C54 titanium disilicide in Fddd was studied in DFT (PBE), where its volume equals 14 Å3/atom. When it is measured, the volume is 14.14 Å³/atom (diffraction).
Within PET-MAD-S 1.6 (machine-learned potential), TaZr2NbN4 in P-6m2 is found to have a ΔH$_{f}$ of -1.7 eV per atom.